At the revPBE+D3 level, ordered scheelite-type Mo₂FeBi₃O₁₂ (remark: D3 may have made this false) shows a calculated band-gap energy of 1.42 eV.
At the B3LYP level, In₂Zn₃S₆ (P3m1, #156) (using the r2SCAN-rVV10 relaxed structure) shows a calculated band-gap energy of 1.03 eV. Experimentally, In2Zn3S6 (P3m1) has a band gap of 2.74 eV (powder, diffuse reflectance).
At the mTASK level, K₃B₆O₁₀Br (R3m, #160) (single point on the r2SCAN geometry) shows a calculated band-gap energy of 9.29 eV.
According to G₀W₀@r²SCAN, InAgTe₂ (I4̄2d, #122) (using the r2SCAN-rVV10 relaxed structure) has a calculated band-gap energy of 1.05 eV. In the lab, it shows a band gap of 0.95 eV (chalcopyrite, thermal gap at 0 K).
According to r²SCAN0, xenotime YPO4 (I41/amd) (on the r2SCAN structure) has a calculated band-gap energy of 9.03 eV. As measured, it has an optical gap of 8.55 eV (powder, 7 K, exciton peak in VUV luminescence excitation spectrum).
According to HSEsol, AuRbCl₄ (C2/c, #15) has a calculated band-gap energy of 3.34 eV. Experiment gives it an optical gap of 2.37 eV (layered ABX4 type, monoclinic, powder absorption spectroscopy).
At the QSGW level, CdNa₂Ge₂S₆ (Cc, #9) (single point on the r2SCAN geometry) shows a calculated band-gap energy of 4.67 eV.
According to G₀W₀@PBE, In₂BP₃O₁₂ (P6₃/m, #176) (single point on the r2SCAN geometry) has a calculated band-gap energy of 7.11 eV.
At the HSE06+D3 level, NaB15 (Imma) shows a calculated band-gap energy of 0.45 eV.
At the PBE0 level, α-KHF₂ shows a calculated band-gap energy of 9.97 eV.
According to HISS, rhombohedral CsGeBr₃ (using the r2SCAN-rVV10 relaxed structure) has a calculated band-gap energy of 1.78 eV.
At the r²SCANh level, hexagonal LaBr₃ (P6₃/m, #176) shows a calculated band-gap energy of 4.56 eV. Experimentally, it has a band gap of 5.9 eV.
At the HSE06 hybrid DFT level, cubic BAs (single point on the r2SCAN geometry) shows a calculated band-gap energy of 1.83 eV. Experiment gives it a band gap of 1.81 eV (cubic).
At the G₀W₀@r²SCAN, plus r²SCAN's shift by spin-orbit coupling level, Cs2ZnGe3S8 (P21/c) (on the r2SCAN+rVV10 structure) (remark: it relaxed far from the starting structure) shows a calculated band-gap energy of 3.92 eV. Experimentally, Cs2ZnGe3S8 (phase not stated) has a band gap of 3.32 eV.
At the rev-vdW-DF2 level, chalcopyrite GaCuS₂ shows a calculated band-gap energy of 0.69 eV. Measurements on it find a band gap of 2.43 eV (chalcopyrite, 300 K).
At the HSE06 hybrid DFT level, brucite MgO₂H₂ (P3̄m1, #164) shows a calculated band-gap energy of 6.15 eV.